DFT results

Task: estimate the PW91 result for Al1 N2 W1 (P3m1) (under biaxial strain of +1.5% in the (0001) plane).
Answer: DOS within ~0.2 eV of E_F 0.711 states/eV per atom and average band velocity magnitude at E_F 2.314 10⁵ m/s

Q: What does DFT-PBEsol give for Co2RuAl (Fm-3m) (on the lattice of Co2FeAl)?
A: The DOS within ~0.2 eV of E_F is 0.874 states/eV per atom, the average band velocity magnitude at E_F is 2.382 10⁵ m/s, the spin polarisation in the vicinity of the Fermi level is -32.88 %, the largest single-site spin moment (m_max) is 1.360 μB, the direction-averaged Drude plasma frequency is 4.378 eV and the direction-averaged ρλ is 8.956 10⁻¹⁶ Ω m².

Q: What does DFT-PBEsol give for half-Heusler MnPtSn?
A: The DOS within ~0.2 eV of E_F is 0.618 states/eV per atom, the average band velocity magnitude at E_F is 5.094 10⁵ m/s, the spin polarisation in the vicinity of the Fermi level is -20.29 % and the largest single-site spin moment (m_max) is 3.612 μB.
Experimentally, it has an ordered moment of 3.52 μB (cubic half-Heusler, for Mn, 2 K, powder neutron diffraction).

Task: estimate the DFT-PBEsol result for Ag1 In2 Sn2 (I4/mmm).
Answer: DOS within ~0.2 eV of E_F 0.412 states/eV per atom

Q: What does DFT (r2SCAN) give for C15 YIr₂ (under biaxial strain of -1.5% in the (001) plane, other dimensions fixed)?
A: The DOS within ~0.2 eV of E_F is 0.541 states/eV per atom, the strain energy E_s is 12.45 meV/atom and the mean biaxial stress (tension positive) is -7.723 GPa.

Q: What does DFT-PBE give for O6 Pb2 Ru1 Ti1 (Pmm2) (under biaxial strain of -0.8% in the (001) plane) (remark: doubtful: the k-mesh, or the interpolation on it, may be too coarse)?
A: The DOS within ~0.2 eV of E_F is 0.363 states/eV per atom and the spin polarisation in the vicinity of the Fermi level is 18.87 %.

Q: What does DFT (r2SCAN) give for Hf1 Pt1 Si4 (Amm2) (lattice fixed to that of TiPtSi₄)?
A: The DOS within ~0.2 eV of E_F is 0.403 states/eV per atom.

Task: estimate the DFT-PBE result for C1 Hf3 N4 Zr2 (R3m) (under biaxial strain of -1% in the (101̄0) plane).
Answer: DOS within ~0.2 eV of E_F 0.292 states/eV per atom